formula	space group	system	theory	remark	result	experiment
orthorhombic Hf3GeC2	Cmcm, No. 63	-	r²SCAN	-	ρ 11.93 g cm⁻³; E_hull (compound itself excluded from the hull) 145 meV atom⁻¹; cohesive energy per atom 7.20 eV per atom; density of states at the Fermi level 0.31 per eV per atom	-
triclinic BaRuI6	P-1, No. 2	-	r²SCAN	-	heat of formation -0.83 eV per atom	-
tetragonal MgIn2SiN4	I-4, No. 82	-	r²SCAN	-	volume per atom 12.8 A^3/atom	-
RuO3	Immm	-	r2SCAN+rVV10	-	heat of formation -0.90 eV per atom	-
triclinic TlSr4Hf12TaO32	P-1, No. 2	-	HSE	-	heat of formation -3.36 eV per atom	-
trigonal Co2Zn	P-3m1, No. 164	-	r2SCAN+rVV10	-	density of states at the Fermi level 0.57 per eV per atom	-
hexagonal TaSi2N4	P63/mmc, No. 194	-	r²SCAN	-	total magnetic moment per atom 0.00 μB/atom	-
monoclinic Ti6N5	C2/m, No. 12	-	PBEsol+DMFT at 600 K	-	relative DMFT spectral weight of the magnetic ions at the poorer gap edge (taken as 0 for no gap or a gap set by a wide band) 0.00 %	-
monoclinic Mn2Au2O5	P21/m, No. 11	-	r2SCAN+U	-	ρ 8.73 g cm⁻³; E_hull (compound itself excluded from the hull) 30 meV atom⁻¹	-
tetragonal Sc2TiSi	I-4, No. 82	-	r²SCAN	the magnetic order is undecided	max. atomic moment 1.10 Bohr magnetons; magnetization 0.00 T; magnitude of the spin polarisation P at the Fermi energy 0.00 %; E(lowest non-FM order) − E(FM) -4 meV per magnetic atom	-
orthorhombic LaNb3Ga2B4	Pmmm, No. 47	-	r²SCAN	-	total magnetic moment per atom 0.00 μB/atom	-
monoclinic La2TiO5	C2/m, No. 12	-	r²SCAN	-	volume per atom 15.0 A^3/atom	La2TiO5 (Pnma): volume 15.32 Å³/atom (diffraction)
V4NiGa3	P-4m2	-	r²SCAN	-	volume per atom 13.6 A^3/atom	-
orthorhombic Co2MnO3	Imm2, No. 44	transition: either	HSE06 fit to orders	-	Weiss temperature θ from exchange constants fitted to HSE06 spin-configuration energies -886 K	-
hexagonal Al2W3N6(0001) surface	P63/mcm, No. 193	-	r²SCAN	-	surface energy γ 2.44 J m-2	-
NiSc2SbO6	P1	-	r2SCAN+U+rVV10	-	E_hull (compound itself excluded from the hull) 48 meV atom⁻¹	-